Formula & Symmetry & Case & Method & Volume [Å³ per atom] & expt. \\
\hline
Cd$_{4}$PdMg$_{5}$Si$_{10}$P$_{20}$ & I-4 & - & r2SCAN & 20.8 & - \\
La$_{2}$Hf$_{3}$N$_{6}$ (lanthanum hafnium nitride) & C2/m & - & r2SCAN & 15.0 & - \\
Bi$_{2}$MoO$_{6}$ (bismuth molybdenum oxide) & Aea2 & - & HSE06 & 14.3 & Bi2MoO6 (Pca21): volume 13.59 Å³/atom (diffraction) \\
intermetallic Sc$_{3}$Nb$_{3}$Os$_{8}$Sn$_{2}$ & Pm-3m & - & r²SCAN+rVV10 & 16.1 & - \\
OsAsP & Pmn2$_{1}$ & - & r2SCAN & 15.9 & - \\
Hf8Cd2Al2N5 & R3m & - & r2SCAN & 15.3 & - \\
MnP-type NiSi & Pnma & - & revTPSS & 11.7 & volume 12.10 Å³/atom (diffraction) \\
Pr3AsO6 & Pc & no spin & r2SCAN & 16.0 & - \\
Nb$_{4}$S (niobium sulfide) & P4/nmm & - & r²SCAN+D4 & 17.5 & - \\
La$_{3}$SnN (lanthanum tin nitride) & Cmcm & - & r2SCAN & 27.4 & - \\
ZnSc4Hf(AsO4)6 & C2/m & - & r2SCAN & 13.0 & - \\
LiTiV$_{2}$F$_{15}$ (lithium titanium vanadium fluoride) & R3c & - & r²SCAN+U+rVV10 & 12.0 & - \\